Simulation summary

compound & symmetry & case & theory & remark & result & experiment \\
\hline
Sr$_2$LaFe$_3$O$_9$ & P-3m1, No. 164 & - & r²SCAN+SOC & - & density of states within about 0.4 eV of the Fermi level 0.222 states/eV per atom; largest spin moment on one atom 3.481 μB; largest orbital moment on one atom, in size 0.024 μB & Sr2LaFe3O9 (P-3c1): ordered moment 2.53 μB (for Fe, 5 K, neutron powder diffraction) \\
CdMg3SeTe3 & R3m & at 2 GPa & r²SCAN+D3(BJ) & without LO-TO splitting & highest zone-center phonon frequency 329 cm⁻¹ & - \\
TiRu$_5$ & P-62m, No. 189 & - & rev-vdW-DF2 & - & calculated band gap 0.0 eV & - \\
D03 Fe$_3$Al & - & (111) plane strained biaxially by +3.6% & DFT-LDA & - & density of states within about 0.2 eV of the Fermi level 1.117 states/eV per atom; mean Fermi velocity 2.267 10⁵ m/s; spin polarisation near the Fermi level -53.30 %; largest spin moment on one atom 2.463 μB; energy relative to the unstrained cell 40.44 meV/atom; mean in-plane stress, positive in tension 14.88 GPa & unstrained Fe3Al (Fm-3m): ordered moment 1.46 μB (for Fe, Fe II site, average) \\